{"formula": "Janus SnSSe", "sg": "P3m1", "case": "+3% uniaxial strain along [11-20], other dimensions held", "xc": "DD-r2SCANH", "calculated band-gap energy [eV]": 1.61, "measured": "SnSSe (alloy, P-3m1): band gap 1.59 eV (nanostructure, diffuse reflectance)"}
{"formula": "Y₄GaN₅", "sg": "Immm, orthorhombic", "xc": "HSE", "calculated band-gap energy [eV]": 1.65}
{"formula": "triclinic CaGe₂O₅", "case": "under biaxial strain of +2% in the (100) plane", "xc": "HISS", "calculated band-gap energy [eV]": 5.56}
{"formula": "ordered K₀.₅Rb₀.₅LiTe", "sg": "P4mm, tetragonal", "xc": "GW (G₀W₀@r2SCAN)", "calculated band-gap energy [eV]": 3.98}
{"formula": "ordered Sr₃Al₂As₀.₅P₃.₅", "sg": "P1, triclinic", "xc": "r²SCAN", "calculated band-gap energy [eV]": 1.65}
{"formula": "Au2In3Sn", "sg": "P-4m2", "xc": "DFT-LDA", "calculated band-gap energy [eV]": 0.00}
{"formula": "AuGaS2", "sg": "I-42d", "xc": "B1WC", "calculated band-gap energy [eV]": 0.93}
{"formula": "PtAu₂Cu", "sg": "Cmmm, orthorhombic", "xc": "DFT-LDA", "calculated band-gap energy [eV]": 0.00}
{"formula": "ScRhH₆", "sg": "R-3m, rhombohedral", "xc": "HSE", "calculated band-gap energy [eV]": 0.72}
{"formula": "BaAg₂SnS₂Se₂", "sg": "C2, monoclinic", "case": "under biaxial strain of +2% in the (001) plane", "xc": "HSE", "calculated band-gap energy [eV]": 1.28}
{"formula": "BaIn₄Ge₂Si", "sg": "P4/mmm, tetragonal", "case": "with the lattice vectors of BaMg₄Ge₂Si", "xc": "HSE", "calculated band-gap energy [eV]": 0.00}
{"formula": "ordered ZnS₀.₂Se₀.₈", "sg": "R3m, rhombohedral", "case": "under biaxial strain of -2.4% in the (11-20) plane", "xc": "HSE", "calculated band-gap energy [eV]": 2.55, "measured": "ZnS0.2Se0.8 (P63mc): band gap 2.84 eV (nanostructure, UV-vis absorption edge)"}
{"formula": "Na₂LiMoF₆", "sg": "Fm-3m, cubic", "xc": "HSE", "calculated band-gap energy [eV]": 3.41}
{"formula": "YAuZnIn", "sg": "F-43m, cubic", "case": "with the lattice vectors of ScAuZnIn", "xc": "GGA-PBEsol", "calculated band-gap energy [eV]": 0.00}
{"formula": "Nb₃Mo₅", "sg": "P-4m2, tetragonal", "xc": "HSE", "calculated band-gap energy [eV]": 0.00}
{"formula": "KAuTe", "sg": "P6₃/mmc, hexagonal", "xc": "mBEEF", "calculated band-gap energy [eV]": 0.00}
{"formula": "PbS₂", "sg": "I4/mcm, tetragonal", "xc": "r²SCAN", "calculated band-gap energy [eV]": 0.28}
{"formula": "Ge2STe", "sg": "Cm", "case": "-1% biaxial strain in the (001) plane", "xc": "r2SCAN0", "calculated band-gap energy [eV]": 1.28}
{"formula": "Zr₃PdPt₂Zn₃In₃", "sg": "Imm2, orthorhombic", "xc": "HSEsol", "calculated band-gap energy [eV]": 0.00}
{"formula": "AcRhH₆", "sg": "R-3m, rhombohedral", "case": "under biaxial strain of -3% in the (0001) plane", "xc": "HSE", "calculated band-gap energy [eV]": 3.05}
{"formula": "ordered Ga₀.₅Al₀.₅As₀.₇₅Sb₀.₂₅", "sg": "Cmm2, orthorhombic", "case": "+2% uniaxial strain parallel to [010]", "xc": "HSE", "calculated band-gap energy [eV]": 1.04}
{"formula": "Sr₂IrAgC", "sg": "P4/mmm, tetragonal", "xc": "GGA-PBEsol", "calculated band-gap energy [eV]": 0.00}
{"formula": "Ti₄ZnInN₂", "sg": "P-6m2, hexagonal", "case": "-1% uniaxial strain parallel to [1-100]", "xc": "LAK", "calculated band-gap energy [eV]": 0.00}
{"formula": "InAl₇N₅As₂P", "sg": "Pm, monoclinic", "xc": "r²SCAN", "calculated band-gap energy [eV]": 0.18}